Calculated properties

Crystal; Symmetry; Functional; Remark; Result; measured
S7 Sc6; P-3, trigonal; r²SCAN+rVV10; -; "average surface energy γ_avg of the Wulff particle 0.63 J/m²; largest {hkl} Wulff area fraction 50 %; ECS flatness 2.16; Wulff shape elongation 1; degree of sphericity of the equilibrium crystal habit 0.78; E_f of a 5 nm nanoparticle -2.040 eV/atom"; -
Ir1 Se1 Si1; P21/c, monoclinic; r²SCAN; -; "shear modulus 95 GPa; Young's modulus of elasticity 238 GPa"; -
O5 Ta2; Pnma, orthorhombic; r²SCAN; -; volume 12 Å3/atom; O5 Ta2 (Pmmm): volume = 12.73 Å³/atom (diffraction)
SnNb5S12; Pmma; r²SCAN+rVV10; -; volume 20 Å3/atom; -
Ga3 Hf4 (332); I-43d, cubic; r²SCAN; -; specific surface energy 2.0 J/m²; -
Bi1 Cs1 Te2 (100); C2/c, monoclinic; r²SCAN+rVV10; perhaps lowered by a distortion; specific surface energy 0.2 J/m²; -
Li1 Ni1 O4 V1; P2/c, monoclinic; r²SCAN+U; -; "mass density 4.36 g cm⁻³; energy relative to the most stable decomposition products -8 meV per atom"; Li1 Ni1 O4 V1 (spinel, Fd-3m): density = 4.328 g/cm³ (X-ray density)
Na1 Ni1 P1; P4/nmm, tetragonal; r²SCAN; -; volume 16 Å3/atom; -
As1 Ca1 Pt2 (201); Pnma, orthorhombic; r²SCAN; on (201), next to Pt; "energy barrier for dissociating gaseous CH4 on the surface (r²SCAN) 1.09 eV; ΔE‡_diss(CH4*, r²SCAN) 1.31 eV; ETS for CH4 dissociation in r2SCAN 1.09 eV"; -
HfTe5; Cmcm; r²SCAN+rVV10; -; lowest formation energy of an AB + BA antisite defect pair 2.60 eV; -
In1 Zr3 (010); Cmcm, orthorhombic; r²SCAN; -; work function Φ 4.0 eV; -
La2 Sb1 (102); I4/mmm, tetragonal; r²SCAN+rVV10; -; specific surface energy 1.0 J/m²; -
Cu1 Na1 Se1; P4/nmm, tetragonal; DD-r²SCANH with spin-orbit coupling; -; theoretical Eg 1.4 eV; -
Mg2 P2 Se6; R-3, rhombohedral; HSE06; -; volume 27 Å3/atom; volume = 23.91 Å³/atom (diffraction)
Hf3 Lu4 S12; C2/m, monoclinic; r²SCAN+D4; -; "shear modulus 22 GPa; Young's modulus of elasticity 56 GPa"; -
Mg8RhTi31N40; P4/m; r²SCAN; -; "shear modulus 196 GPa; Young's modulus of elasticity 473 GPa"; -